Relaxed structures from a DFT study of Pt on Zn's site in ZnO (P63mc); Pt relaxed off the site

They can include metastable forms, forms that only their symmetry keeps from distorting, and reference structures, such as a clean host or a free molecule. Many lattices were held, and may come from another functional.

A supercell with the defect (36 O, 1 Pt and 35 Zn atoms, charge -1, net moment 1 μB), relaxed in r2SCAN:
72
Lattice="9.7223 0 0 4.8612 8.4198 0 0 0 10.4402" pbc="T T T"
Zn 4.833 4.663 0.017
Zn 7.982 4.733 0.054
Zn 6.471 7.351 0.054
O 6.483 1.879 1.943
O 12.97 7.483 1.942
O 3.279 1.867 1.964
O 4.85 4.672 1.991
O 8.065 4.697 2.011
O 11.358 4.713 1.963
O 6.479 7.445 2.011
O 9.725 7.486 1.97
O 9.725 1.875 2.354
Zn 1.64 0.928 2.537
Zn 9.725 3.766 2.539
Zn 4.886 0.934 2.603
Zn 8.093 0.931 2.565
Zn 3.216 3.729 2.598
Zn 6.466 3.725 2.623
Zn 4.838 6.545 2.623
Zn 8.12 6.56 2.639
Zn 11.355 6.571 2.603
O 1.691 0.902 4.555
O 4.877 0.937 4.58
O 8.04 0.902 4.566
O 3.241 3.744 4.577
O 6.473 3.742 4.596
O 9.727 3.823 4.556
O 4.855 6.544 4.596
O 8.116 6.558 4.604
O 11.351 6.563 4.58
Zn 9.73 1.878 4.934
Zn 3.252 1.868 5.205
Zn 6.491 1.872 5.233
Zn 4.855 4.676 5.222
Zn 8.106 4.68 5.21
Zn 11.345 4.691 5.206
Zn 6.485 7.489 5.209
Zn 9.735 7.493 5.227
Zn 12.967 7.495 5.233
O 9.705 1.862 6.927
O 3.255 1.866 7.182
O 6.486 1.873 7.208
O 4.846 4.67 7.198
O 8.086 4.679 7.181
O 11.344 4.693 7.183
O 6.474 7.471 7.18
O 9.721 7.484 7.205
O 12.966 7.488 7.208
Zn 1.567 0.964 7.747
Zn 9.719 3.681 7.748
Zn 4.864 0.935 7.838
Zn 8.169 0.975 7.77
Zn 3.215 3.728 7.816
Zn 6.478 3.747 7.82
Zn 4.863 6.545 7.82
Zn 8.093 6.544 7.839
Zn 11.344 6.551 7.838
O 1.89 0.652 9.734
O 9.61 4.11 9.735
O 4.958 0.955 9.812
O 8.252 1.024 9.751
O 3.239 3.742 9.798
O 6.443 3.751 9.8
O 4.85 6.514 9.8
O 8.13 6.563 9.808
O 11.408 6.622 9.812
Pt 10.291 2.195 9.914
Zn 3.304 1.853 10.427
Zn 6.611 1.878 10.403
Zn 11.356 4.741 10.426
Zn 9.743 7.496 10.421
Zn 13.033 7.594 10.401

A supercell with the defect (96 O, 1 Pt and 95 Zn atoms, charge -1, net moment 1 μB), relaxed in r2SCAN:
192
Lattice="12.9631 0 0 6.4815 11.2264 0 0 0 15.6603" pbc="T T T"
Zn 3.276 1.858 0.007
Zn 4.86 4.677 0.004
Zn 8.073 4.671 0.005
Zn 14.589 4.714 0.008
Zn 6.461 7.463 0.006
Zn 9.706 7.474 0.016
Zn 11.201 4.769 0.066
Zn 8.111 10.123 0.066
O 3.273 1.863 1.986
O 6.495 1.873 1.976
O 9.724 1.874 1.967
O 4.858 4.676 1.984
O 8.093 4.677 1.986
O 11.311 4.706 2.026
O 14.592 4.71 1.986
O 6.476 7.477 1.987
O 9.715 7.48 1.997
O 12.962 7.493 1.975
O 16.212 7.495 1.976
O 8.11 10.249 2.025
O 11.35 10.286 1.975
O 14.59 10.295 1.974
O 17.827 10.291 1.967
O 12.96 1.869 2.264
Zn 1.621 0.933 2.559
Zn 4.882 0.928 2.607
Zn 8.116 0.938 2.598
Zn 11.347 0.938 2.602
Zn 3.225 3.733 2.597
Zn 6.474 3.737 2.612
Zn 9.71 3.73 2.622
Zn 12.96 3.744 2.559
Zn 4.853 6.544 2.612
Zn 8.097 6.546 2.618
Zn 11.349 6.572 2.632
Zn 14.587 6.571 2.608
Zn 9.746 9.349 2.632
Zn 6.465 9.351 2.622
Zn 12.974 9.361 2.602
Zn 16.213 9.366 2.598
O 1.66 0.914 4.593
O 4.88 0.931 4.588
O 8.096 0.935 4.581
O 11.308 0.916 4.619
O 3.247 3.746 4.581
O 6.479 3.743 4.594
O 9.708 3.746 4.599
O 12.963 3.788 4.593
O 4.86 6.547 4.594
O 8.1 6.548 4.6
O 11.343 6.568 4.608
O 14.589 6.568 4.589
O 6.478 9.342 4.599
O 9.738 9.347 4.607
O 12.969 9.359 4.586
O 16.2 9.352 4.581
Zn 12.971 1.876 5.088
Zn 3.252 1.871 5.195
Zn 6.488 1.872 5.222
Zn 9.714 1.873 5.215
Zn 4.859 4.677 5.22
Zn 8.095 4.679 5.228
Zn 11.339 4.684 5.201
Zn 14.588 4.688 5.195
Zn 6.479 7.478 5.228
Zn 9.718 7.482 5.234
Zn 12.969 7.492 5.225
Zn 16.208 7.49 5.223
Zn 8.105 10.285 5.201
Zn 11.352 10.293 5.224
Zn 14.589 10.295 5.215
Zn 17.821 10.283 5.215
O 12.964 1.872 7.122
O 3.259 1.878 7.18
O 6.484 1.872 7.203
O 9.704 1.878 7.194
O 4.864 4.68 7.201
O 8.093 4.68 7.207
O 11.327 4.688 7.186
O 14.597 4.691 7.18
O 6.479 7.476 7.207
O 9.718 7.482 7.212
O 12.965 7.489 7.205
O 16.206 7.486 7.203
O 8.103 10.272 7.186
O 11.348 10.29 7.205
O 14.583 10.291 7.198
O 17.821 10.271 7.194
Zn 1.62 0.937 7.746
Zn 11.346 0.938 7.748
Zn 12.963 3.741 7.747
Zn 4.862 0.936 7.829
Zn 8.101 0.933 7.836
Zn 3.238 3.742 7.817
Zn 6.478 3.74 7.837
Zn 9.719 3.744 7.823
Zn 4.857 6.547 7.837
Zn 8.1 6.548 7.84
Zn 11.344 6.549 7.828
Zn 14.584 6.549 7.829
Zn 6.482 9.352 7.823
Zn 9.724 9.357 7.829
Zn 12.966 9.357 7.839
Zn 16.201 9.356 7.837
O 1.639 0.926 9.728
O 11.319 0.922 9.728
O 12.964 3.764 9.729
O 4.867 0.934 9.808
O 8.101 0.935 9.814
O 3.239 3.742 9.796
O 6.479 3.742 9.817
O 9.718 3.743 9.801
O 4.859 6.547 9.817
O 8.101 6.549 9.818
O 11.344 6.556 9.806
O 14.585 6.556 9.808
O 6.48 9.352 9.801
O 9.729 9.354 9.807
O 12.966 9.358 9.818
O 16.202 9.355 9.815
Zn 12.96 1.869 10.281
Zn 3.231 1.865 10.416
Zn 6.483 1.869 10.448
Zn 9.737 1.868 10.424
Zn 4.853 4.673 10.443
Zn 8.104 4.676 10.444
Zn 11.352 4.673 10.412
Zn 14.573 4.673 10.416
Zn 6.481 7.487 10.444
Zn 9.725 7.486 10.446
Zn 12.964 7.484 10.446
Zn 16.203 7.487 10.449
Zn 8.102 10.303 10.412
Zn 11.342 10.293 10.447
Zn 17.828 10.306 10.424
Zn 14.587 10.293 10.451
O 12.936 1.856 12.214
O 3.241 1.864 12.392
O 6.488 1.865 12.427
O 9.734 1.873 12.403
O 4.848 4.67 12.422
O 8.097 4.676 12.423
O 11.341 4.674 12.383
O 14.577 4.681 12.392
O 6.478 7.481 12.423
O 9.721 7.483 12.421
O 12.962 7.485 12.425
O 16.202 7.492 12.427
O 8.099 10.292 12.383
O 11.343 10.29 12.425
O 14.589 10.294 12.43
O 17.832 10.3 12.403
Zn 1.573 0.962 13.011
Zn 11.387 0.961 13.024
Zn 3.213 3.726 13.042
Zn 6.474 3.74 13.046
Zn 9.733 3.744 13.038
Zn 12.962 3.688 13.011
Zn 4.855 6.543 13.047
Zn 6.489 9.364 13.038
Zn 4.85 0.938 13.053
Zn 8.122 0.944 13.054
Zn 8.103 6.549 13.052
Zn 11.344 6.53 13.051
Zn 14.58 6.538 13.053
Zn 9.707 9.365 13.051
Zn 12.964 9.356 13.055
Zn 16.221 9.368 13.054
O 1.872 0.636 14.986
O 4.917 0.941 15.031
O 8.177 0.96 15.034
O 11.474 1.012 14.993
O 3.25 3.747 15.026
O 6.469 3.738 15.027
O 9.685 3.753 15.02
O 12.829 4.109 14.986
O 4.851 6.54 15.027
O 8.089 6.542 15.036
O 11.326 6.609 15.025
O 14.616 6.594 15.031
O 6.472 9.318 15.02
O 9.767 9.311 15.025
O 12.995 9.374 15.035
O 16.262 9.408 15.034
Pt 13.511 2.186 15.169
Zn 9.842 1.884 15.646
Zn 12.97 7.491 15.648
Zn 11.352 10.293 15.648
Zn 14.619 10.311 15.65
Zn 17.896 10.388 15.646
Zn 6.537 1.866 15.653
Zn 16.227 7.535 15.654

A supercell with the defect (36 O, 1 Pt and 35 Zn atoms, charge -1, net moment 1 μB), relaxed in HSE06 with r2SCAN's correction to the forces for the k-mesh:
72
Lattice="9.7644 0 0 4.8822 8.4562 0 0 0 10.4873" pbc="T T T"
Zn 4.85 4.681 0.01
Zn 8.03 4.749 0.043
Zn 6.5 7.4 0.043
O 3.289 1.873 1.974
O 6.514 1.884 1.955
O 4.87 4.692 1.996
O 8.104 4.715 2.011
O 11.403 4.731 1.973
O 6.508 7.481 2.012
O 9.768 7.519 1.981
O 13.025 7.518 1.955
O 9.769 1.883 2.426
Zn 1.647 0.93 2.564
Zn 4.907 0.94 2.612
Zn 8.129 0.935 2.591
Zn 3.231 3.745 2.606
Zn 6.496 3.743 2.628
Zn 9.765 3.782 2.565
Zn 4.862 6.574 2.628
Zn 8.152 6.586 2.641
Zn 11.404 6.598 2.612
O 1.704 0.903 4.591
O 4.9 0.942 4.6
O 8.076 0.905 4.601
O 3.255 3.76 4.596
O 6.5 3.759 4.612
O 9.769 3.846 4.591
O 4.877 6.57 4.612
O 8.151 6.587 4.617
O 11.401 6.593 4.6
Zn 9.776 1.888 4.959
Zn 3.27 1.878 5.228
Zn 4.876 4.696 5.244
Zn 8.137 4.704 5.231
Zn 11.397 4.714 5.229
Zn 6.514 7.516 5.231
Zn 9.776 7.525 5.245
Zn 6.519 1.881 5.255
Zn 13.024 7.525 5.255
O 9.757 1.875 6.971
O 3.276 1.878 7.215
O 6.517 1.884 7.24
O 4.867 4.689 7.23
O 8.116 4.704 7.21
O 11.4 4.717 7.215
O 6.503 7.496 7.21
O 9.765 7.518 7.235
O 13.027 7.52 7.239
Zn 1.587 0.961 7.766
Zn 8.209 0.981 7.804
Zn 9.762 3.713 7.766
Zn 4.892 0.94 7.872
Zn 3.231 3.745 7.856
Zn 6.506 3.763 7.857
Zn 4.885 6.572 7.857
Zn 8.132 6.575 7.874
Zn 11.397 6.585 7.872
O 1.877 0.674 9.77
O 8.276 1.02 9.793
O 3.243 3.752 9.847
O 6.473 3.769 9.847
O 9.657 4.104 9.77
O 4.873 6.542 9.847
O 4.973 0.956 9.855
O 8.161 6.591 9.853
O 11.451 6.647 9.855
Pt 10.309 2.192 9.951
Zn 6.635 1.885 10.449
Zn 13.086 7.622 10.449
Zn 3.315 1.853 10.476
Zn 11.398 4.763 10.475
Zn 9.783 7.528 10.468

A supercell with the defect (36 O, 1 Pt and 35 Zn atoms, charge -1, net moment 1 μB), relaxed in PBEsol with r2SCAN's correction to the forces for the k-mesh:
72
Lattice="9.708 0 0 4.854 8.4074 0 0 0 10.449" pbc="T T T"
Zn 4.826 4.657 0.019
Zn 7.961 4.729 0.063
Zn 6.46 7.33 0.064
O 6.475 1.875 1.946
O 12.951 7.474 1.945
O 3.275 1.864 1.967
O 4.843 4.665 1.992
O 8.053 4.689 2.016
O 11.341 4.707 1.967
O 6.471 7.432 2.016
O 9.71 7.474 1.972
O 9.714 1.872 2.205
Zn 1.628 0.932 2.528
Zn 9.711 3.746 2.53
Zn 4.88 0.932 2.607
Zn 8.097 0.938 2.56
Zn 3.212 3.723 2.604
Zn 6.455 3.718 2.63
Zn 4.83 6.534 2.63
Zn 8.11 6.549 2.649
Zn 11.338 6.563 2.608
O 1.675 0.909 4.541
O 9.713 3.802 4.542
O 4.872 0.936 4.584
O 8.045 0.91 4.556
O 3.236 3.738 4.582
O 6.465 3.737 4.602
O 4.849 6.536 4.602
O 8.104 6.549 4.614
O 11.336 6.556 4.585
Zn 9.72 1.877 4.978
Zn 3.244 1.863 5.206
Zn 6.487 1.867 5.237
Zn 4.848 4.669 5.231
Zn 8.099 4.67 5.216
Zn 11.325 4.683 5.208
Zn 6.475 7.485 5.215
Zn 9.722 7.483 5.239
Zn 12.949 7.49 5.237
O 9.684 1.856 6.95
O 3.248 1.859 7.182
O 6.477 1.867 7.212
O 4.838 4.662 7.204
O 8.08 4.668 7.186
O 11.322 4.686 7.184
O 6.465 7.468 7.185
O 9.707 7.473 7.215
O 12.945 7.479 7.212
Zn 4.855 0.936 7.849
Zn 1.563 0.969 7.77
Zn 8.15 0.97 7.794
Zn 3.206 3.719 7.82
Zn 6.47 3.74 7.827
Zn 9.709 3.673 7.772
Zn 4.857 6.537 7.826
Zn 8.078 6.533 7.843
Zn 11.327 6.54 7.849
O 1.872 0.647 9.755
O 4.947 0.958 9.823
O 8.265 1.038 9.77
O 3.235 3.738 9.799
O 6.433 3.744 9.806
O 9.587 4.092 9.758
O 4.84 6.505 9.805
O 8.12 6.554 9.813
O 11.392 6.609 9.823
Pt 10.29 2.198 9.922
Zn 3.287 1.855 10.441
Zn 6.604 1.874 10.416
Zn 11.338 4.723 10.441
Zn 9.73 7.487 10.433
Zn 13.014 7.588 10.415
